DFT results

[DFT-r2SCAN] (100) NiNbO₄ surface (C2/m, #12), slab thickness = 11.4 Å: workfunction = 6.39 eV
[PBEsol+D3(BJ)] (010) PbBrI surface (Pnma, #62), slab thickness = 11.2 Å (remark: doubtful: it includes the strain energy of another functional's geometry): γ_surf = 0.52 J/m^2
[SevenNet-l3i5 (machine-learned potential)] (100) CaRu₂GeAs surface (I4mm, #107), slab thickness = 4.2 Å: γ_surf = 1.40 J/m^2
[PET-OMat-S (machine-learned potential)] Al₂Mo₃W₂ (R3̄m, #166): G_VRH = 79.63 GPa, Hill-averaged Young's modulus = 211.0 GPa, single-crystal elastic constant C11 = 341.7 GPa, single-crystal elastic constant C12 = 157.0 GPa, single-crystal elastic constant C13 = 114.5 GPa, single-crystal elastic constant C33 = 350.9 GPa
[HSE12] Y₅Ir₂ (P1̄, #2), palladium atom occupying an iridium lattice site, substituted fraction x = 1/8: DOS within ~0.4 eV of EF = 0.732 states/eV per atom
[DFT-HSE06] Pt5ZnAs (P4/mmm), P substituting for As, 1 in 4: substitutional energy = -0.62 eV
[r²SCAN+SOC] Ti₅Ge₃ (P6₃/mcm, #193), vanadium atom occupying a titanium lattice site (8-fold site), substituted fraction x = 1/20 (remark: doubtful: it includes the strain energy of another functional's geometry): substitutional energy = 0.32 eV
[DFT (LDA)] (101̄0) WCoGe surface (P6̄2m, #189), slab thickness = 20.7 Å: DOS within ~0.2 eV of EF = 1.261 states/eV per atom, spin polarization P close to the Fermi level = -17.74 %, largest on-site spin moment = 1.120 Bohr magnetons
[DFT-PBEsol] Ta3Nb4 (I4/mmm), Mo substituting for Ta (site 1 of 2), 1 in 15: DOS within ~0.4 eV of EF = 1.329 states/eV per atom
[r²SCAN-L] ZrTaNb₄N₆ (P3m1, #156), tungsten atom occupying a niobium lattice site (site 4 of 4), substituted fraction x = 1/16: DOS within ~0.4 eV of EF = 0.247 states/eV per atom
[DFT-HSE06] (110) MgYHgTl surface (F4̄3m, #216), slab thickness = 12.7 Å (remark: doubtful: it includes the strain energy of another functional's geometry): γ_surf = 0.76 J/m^2
[SevenNet-0 (machine-learned potential)] Ge2N2O (Cmc21): volume per atom = 14.3 Å^3/atom; vs measured: volume = 13.68 Å³/atom (diffraction)
[DFT (LDA)] Pt₂CuGa (I4/mmm, #139), neutral platinum monovacancy, simulation box of 32 atoms: DOS within ~0.4 eV of EF = 0.276 states/eV per atom
[DFT-PBEsol] MgZn₃S₂Te₂ (Pm, #6): G_VRH = 21.76 GPa, Hill-averaged Young's modulus = 57.66 GPa, Poisson's ratio from the Hill-averaged bulk and shear moduli = 0.325
[DFT-HSE06] Pd₁₄InSb (P4/mmm, #123), neutral palladium monovacancy (site 1 of 5), 32-atom supercell, referenced to the pure elements (remark: doubtful: it includes the strain energy of another functional's geometry): formation enthalpy = 1.64 eV
[DFT-r2SCAN] Sn₈Ge₇Si (P1, #1), aluminum atom occupying a tin lattice site (site 3 of 8), substituted fraction x = 1/16: DOS within ~0.4 eV of EF = 0.124 states/eV per atom
[rev-vdW-DF2] W3S4TeSe (Imm2) (remark: doubtful: the gap is so narrow that the bands may be inverted): conduction-band effective mass = 0.44 m0
[DFT-r2SCAN] PbS₂ (Pa3̄, #205): volume per atom = 27.7 Å^3/atom
[DFT-PBEsol] (112̄0) MoCoNi surface (P3m1, #156), slab thickness = 3.9 Å: average nearest-neighbour interatomic distance = 2.356 Å, extent of the slab's atomic coordinates along the surface normal = 2.437 Å, smallest interatomic separation = 2.218 Å
[r²SCAN+rVV10] (101) scheelite LiYF₄ surface, slab thickness = 9.3 Å (remark: doubtful: the cell's symmetry or starting geometry may have kept it from a lower structure): electron affinity (EA) = 1.03 eV
[DFT-r2SCAN] Sc₂Co₃Cu₃Au (Cm, #8): heat of formation = -0.31 eV per atom
[DFT-HSE06] Mg₁₄YSc (P4/mmm, #123), neutral yttrium-on-scandium antisite defect, 64-atom supercell, referenced to the pure elements (remark: doubtful: it includes the strain energy of another functional's geometry): formation enthalpy = -0.34 eV
[optB86b-vdW] K2ScRuO6 (Fm-3m): DOS within ~0.4 eV of EF = 0.401 states/eV per atom
[HISS] Sr₂SnO₄ (Cmce, #64): computed largest gap near EF = 5.592 eV, computed HOMO-LUMO gap = 5.592 eV; vs measured: optical gap = 4.6 eV (roughly, at an unstated temperature, by optical absorption)